At the PBEsol level, BeCd2Te3 [P3m1] shows a cell volume per atom of 30 Å3/atom.
According to r2SCAN+D4, CsRb2SbF6 [R3] has a highest Γ-point phonon frequency of the simulation cell of 464.2 cm-1.
According to HSE06, Pt3Ga [Pm-3m] (on the lattice of Pt3Pb) has a computed band-gap energy of 0.0 eV.
According to r2SCAN+SOC, K2SrTa2O7 [I4/mmm] has a cell volume per atom of 14 Å3/atom. Measurements on K2SrTa2O7 (I4/mmm) find a volume of 14.42 Å³/atom (diffraction).
At the mBJ level, Rb3SO4F [P-43m] shows an electron band mass of 0.58 m0.
According to PET-OMat-S (machine-learned potential), Sn5S4Te [R-3m] has an elastic constant C44 of 40.41 GPa, a Poisson's ratio νH in the Hill approximation of 0.304, an isotropic aggregate VP of 3.960 km/s, a S-wave velocity of the polycrystalline material of 2.101 km/s and a Debye temperature (elastic) of 234.7 K.
According to PBEsol, RuCu4 [I4/mmm] has an elastic constant C33 of 226.8 GPa, an elastic constant C44 of 105.4 GPa, an orientationally averaged unscreened plasma frequency of 6.344 eV, an in-plane Drude plasma frequency of 7.034 eV, a free-carrier plasma energy in the c direction of 4.668 eV and a ρ × λ (directional average) of 7.141 10⁻¹⁶ Ω m².
According to SevenNet-l3i5 (machine-learned potential), SrFe2O6 [P-31m] (remark: not the ground state) has a cell volume per atom of 13 Å3/atom.
According to SevenNet-0 (machine-learned potential), CaPbSeO6 [P312] has a lowest optical-branch frequency at the BZ center (negative for an imaginary mode) of 77.10 cm-1.
At the PET-OMAD-S (machine-learned potential) level, TiNiSi4 [R-3m] shows a compression modulus of 137 GPa.
According to PBEsol+SOC, Ti3IrRh2 [P4/mmm] has a near-Fermi-level density of states (DOS, window half-width ≈ 0.2 eV) of 1.135 states/eV per atom.
At the PET-OMat-S (machine-learned potential) level, MgGdPtGe2 [I-4m2] shows an E_f of -0.8 eV atom⁻¹.
According to PBEsol, In2Al2P3Sb [Amm2] has an isotropic aggregate VP of 5.150 km/s, a S-wave velocity of the polycrystalline material of 2.811 km/s and a Debye temperature (elastic) of 320.0 K.
At the TM level, Rb2HfF4Cl2 [C2/m] shows a computed band-gap energy of 5.9 eV.
At the r2SCAN level, CsO [Cmce] (uniaxially strained by +2.25% along [010], zero transverse strain) shows a computed band-gap energy of 2.2 eV.
According to LDA, D03 Fe3Ge has a total magnetic moment per atom of 1.2 Bohr magnetons per atom. Experiment gives it a saturation moment per atom of 1.323 μB (saturation magnetisation).
According to rev-vdW-DF2, Mn2Fe2N [P4/mmm] (remark: doubtful: it includes the strain energy of another functional's geometry) has an energy relative to the composition-weighted average of Mn4N and Fe4N in their Pm-3m forms of -44.53 meV/atom.
According to r2SCAN+SOC, α′-Ag3In has a cell volume per atom of 18 Å3/atom. In the lab, it shows a volume of 17.79 Å³/atom (diffraction).
At the WC level, Zn2Si [P-3m1] shows a near-Fermi-level density of states (DOS, window half-width ≈ 0.2 eV) of 0.311 states/eV per atom and a Fermi velocity averaged over the Fermi surface of 12.75 10⁵ m/s.
According to PET-OMAD-S (machine-learned potential), MgCuZn [I4mm] has a cell volume per atom of 15 Å3/atom.
According to HSE06, Zn2Cd3SSe4 [Imm2] has a computed band-gap energy of 1.8 eV.
According to HSE06, LaO2 [Amm2] has a computed direct gap Eg,dir of 4.841 eV.
According to r2SCAN, SnPtS4 [P2/m] has an E_f of -0.2 eV atom⁻¹.
According to r2SCAN, α-B (-1.5% strain applied along the [11-20] axis) has a ⟨ε⊥⟩ of 0.208 %.